[HSE03] GaScY2N4 in P2/m, #10, at the lattice parameters of Y2ScInN4: theoretical Eg = 1.4 eV
[r2SCAN] ordered AlAs0.75Sb0.25 in R3m, #160, under biaxial strain of +2% in the (0001) plane, other dimensions fixed: theoretical Eg = 0.9 eV
[revPBE] AlInO3 in Pm-3m, #221, pressure: 4 GPa: theoretical Eg = 0.0 eV
[rev-vdW-DF2] ordered MoSe0.5Te1.5 in Imm2, #44, (010) in-plane biaxial strain of +2%: theoretical Eg = 0.5 eV
[r2SCAN] HgRb2F4 in I4/mmm, #139, pressure: 0.5 GPa: theoretical Eg = 2.3 eV
[PBEsol] ordered In0.75Ga0.25P in P3m1, #156, [1-100] axis strained by +2%, remaining dimensions unchanged: theoretical Eg = 0.2 eV [measured: In0.75Ga0.25P (P63mc): band gap = 1.6 eV (nanostructure, 10 K, photoluminescence assigned to band-to-band emission)]
[PBEsol] B1 lead sulfide, +1.2% strain applied along the [001] axis: theoretical Eg = 0.2 eV [measured: unstrained PbS (NaCl type, Fm-3m): band gap = 0.42 eV]
[PW91] rock-salt tin arsenide: theoretical Eg = 0.0 eV
[PBEsol] GaIn6P5As2 in I4mm, #107, under biaxial strain of +2.4% in the (001) plane, other dimensions fixed: theoretical Eg = 0.0 eV
[GW (G₀W₀@PBE)] ScB3O6 in C2, #5: theoretical Eg = 7.6 eV
[PBE] SiGe in C2/c, at 1.5 GPa: theoretical Eg = 0.5 eV [measured: Si0.5Ge0.5 (alloy, amorphous): optical gap = 1.43 eV (film, hydrogenated a-Si,Ge:H, about 50 at.% Ge, magnetron sputtered, Tauc plot)]
[LDA] CuCaGeSe3 in P-6, #174: theoretical Eg = 0.0 eV
[HSE06@PBE] alumina in R3m, #160, (0001) in-plane biaxial strain of -0.75%: theoretical Eg = 6.2 eV [measured: unstrained Al2O3 (phase not stated): band gap = 9.0 eV (approximate)]
[PW91] ordered InP0.5As0.5 in R3m, #160, under biaxial strain of +2.4% in the (0001) plane, other dimensions fixed (remark: doubtful: the gap is so narrow that the bands may be crossed or inverted): theoretical Eg = 0.0 eV
[PBE] AuMg2Ge in F-43m, #216, at the lattice parameters of Mg2CuGe: theoretical Eg = 0.0 eV
[HSE06] TiBaCO in P3m1, #156: theoretical Eg = 1.9 eV
[GW (G₀W₀@PBEsol)] ordered Zr0.5Ti0.5O2 in I-4m2, #119: theoretical Eg = 3.8 eV [measured: Zr0.5Ti0.5O2 (alloy, Pbcn): band gap = 3.65 eV (diffuse reflectance at room temperature)]
[PBE0] ordered ZnS0.5Se0.5 in P3m1, #156: theoretical Eg = 3.2 eV
[PBEsol] CuAu-ordered AlGaN2 in P-4m2: theoretical Eg = 2.8 eV
[PBE] Ti2SnPb3O9 in P4/mmm, #123: theoretical Eg = 1.8 eV
[PBE+D3(BJ)] WMo3S8 in P-6m2, +1.5% uniaxial strain along [11-20], other dimensions held: theoretical Eg = 0.8 eV
[HSE06@PBE] HfMoO5 in Pmn21, -1.2% uniaxial strain along [010]: theoretical Eg = 2.4 eV
[rev-vdW-DF2] Cr2SbBr2I in Pmm2: theoretical Eg = 0.0 eV
[PBEsol] Cs2LiAlI6 in P4/mmm (remark: doubtful: the gap is so narrow that the bands may be crossed or inverted): theoretical Eg = 0.1 eV
[PBE+D3(BJ)] GaAuF4 in Cmmm, #65, at the lattice parameters of AuScF4: theoretical Eg = 0.4 eV
[rVV10] rock-salt lead selenide in Fm-3m, #225, initial structure: rock salt: theoretical Eg = 0.4 eV [measured: band gap = 0.26 eV (rocksalt, direct)]
[PBE0@PBE] Ba2OBr2 in Ibam, #72, at the lattice parameters of Ba2OI2: theoretical Eg = 5.4 eV
[HSE06@PBE] rhombohedral perovskite AlBiO3, +3.6% [0001]/[1-100] shear strain: theoretical Eg = 4.0 eV
[PBEsol] HgCd5Se6 in P-3m1, #164: theoretical Eg = 0.0 eV
[HSE06] gallium nitride: theoretical Eg = 3.2 eV [measured: band gap = 3.4 eV (wurtzite, optical)]
[HSE06] Sc3YLu2O9 in P3m1, #156, (0001) in-plane biaxial strain of +1.5%: theoretical Eg = 5.1 eV
[RPBE] InScO3 in R3c, #161: theoretical Eg = 2.8 eV